Calculated properties

Cd<sub>2</sub>SSe in P3m1, in the unit cell of Hg<sub>2</sub>SSe | DFT (r2SCAN) | C<sub>33</sub> 82.71 GPa | C<sub>44</sub> 14.32 GPa | Poisson's ratio (Hill) 0.347 | longitudinal acoustic velocity (polycrystalline average) 3.785 km/s | transverse sound velocity v<sub>t</sub> of the polycrystalline aggregate 1.833 km/s | elastic Debye temperature θ<sub>D</sub> 202.2 K
δ-WN in P-6m2 | DFT (PBEsol) | C<sub>33</sub> 747.9 GPa | C<sub>44</sub> 128.7 GPa
GeSiO<sub>4</sub> in I-4 | DFT (PBE) | C<sub>33</sub> 66.51 GPa | C<sub>44</sub> 23.94 GPa | Poisson's ratio (Hill) 0.166 | longitudinal acoustic velocity (polycrystalline average) 4.617 km/s | transverse sound velocity v<sub>t</sub> of the polycrystalline aggregate 2.921 km/s | elastic Debye temperature θ<sub>D</sub> 380.4 K
CuI2 in P42/nmc | DFT-LDA | C<sub>33</sub> 23.91 GPa | C<sub>44</sub> 9.11 GPa | Poisson's ratio (Hill) 0.360
LuTeF in R-3m | DFT (PBEsol) | C<sub>33</sub> 159.1 GPa | C<sub>44</sub> 17.01 GPa | Poisson's ratio (Hill) 0.315 | longitudinal acoustic velocity (polycrystalline average) 3.595 km/s | transverse sound velocity v<sub>t</sub> of the polycrystalline aggregate 1.867 km/s | elastic Debye temperature θ<sub>D</sub> 220.2 K
LiSr<sub>3</sub>NbO<sub>6</sub> in R-3c | r2SCAN+D3(BJ) | C<sub>33</sub> 188.3 GPa | C<sub>44</sub> 44.75 GPa | Poisson's ratio (Hill) 0.281 | longitudinal acoustic velocity (polycrystalline average) 5.943 km/s | transverse sound velocity v<sub>t</sub> of the polycrystalline aggregate 3.280 km/s | elastic Debye temperature θ<sub>D</sub> 452.6 K
SrBrI in P3m1 | optB88-vdW | C<sub>33</sub> 16.85 GPa | C<sub>44</sub> 6.39 GPa
V<sub>2</sub>MnCoSb<sub>2</sub> in R3m | DFT (r2SCAN) | C<sub>33</sub> 253.6 GPa | C<sub>44</sub> 80.10 GPa
TaNbMoP<sub>3</sub> in R3 | DFT (PBEsol) | C<sub>33</sub> 438.4 GPa | C<sub>44</sub> 201.4 GPa | Poisson's ratio (Hill) 0.245 | longitudinal acoustic velocity (polycrystalline average) 6.794 km/s | transverse sound velocity v<sub>t</sub> of the polycrystalline aggregate 3.948 km/s | elastic Debye temperature θ<sub>D</sub> 528.3 K
ScInO<sub>3</sub> in R3c | DFT (PBEsol) | C<sub>33</sub> 228.9 GPa | C<sub>44</sub> 71.19 GPa | Poisson's ratio (Hill) 0.323 | longitudinal acoustic velocity (polycrystalline average) 6.899 km/s | transverse sound velocity v<sub>t</sub> of the polycrystalline aggregate 3.528 km/s | elastic Debye temperature θ<sub>D</sub> 511.2 K
CsPbClBr2 in P4/mmm | DFT (PBE) | C<sub>33</sub> 47.31 GPa | C<sub>44</sub> 4.88 GPa
AlAsO<sub>4</sub> in I-4 | DFT-LDA | C<sub>33</sub> 48.30 GPa | C<sub>44</sub> 17.15 GPa | Poisson's ratio (Hill) 0.210 | longitudinal acoustic velocity (polycrystalline average) 3.925 km/s | transverse sound velocity v<sub>t</sub> of the polycrystalline aggregate 2.379 km/s | elastic Debye temperature θ<sub>D</sub> 316.1 K
CaMg<sub>2</sub>Sb<sub>2</sub> in P-3m1 | DFT (r2SCAN) | C<sub>33</sub> 75.31 GPa | C<sub>44</sub> 30.30 GPa | Poisson's ratio (Hill) 0.225 | longitudinal acoustic velocity (polycrystalline average) 4.633 km/s | transverse sound velocity v<sub>t</sub> of the polycrystalline aggregate 2.761 km/s | elastic Debye temperature θ<sub>D</sub> 297.8 K [expt.: longitudinal speed of sound = 4.33 km/s (polycrystal), transverse speed of sound = 2.716 km/s (polycrystal)]
Cu<sub>2</sub>GaAlO<sub>4</sub> in P-3m1 | DFT (PBEsol) | C<sub>33</sub> 538.9 GPa | C<sub>44</sub> 33.48 GPa
Mg<sub>2</sub>PCl in R3m | PBE+D3(BJ) | C<sub>33</sub> 32.89 GPa | C<sub>44</sub> 10.45 GPa | Poisson's ratio (Hill) 0.357 | longitudinal acoustic velocity (polycrystalline average) 5.025 km/s | transverse sound velocity v<sub>t</sub> of the polycrystalline aggregate 2.372 km/s | elastic Debye temperature θ<sub>D</sub> 271.9 K
WMoN<sub>2</sub> in P3m1 | DFT (PBE) | C<sub>33</sub> 626.7 GPa | C<sub>44</sub> 50.43 GPa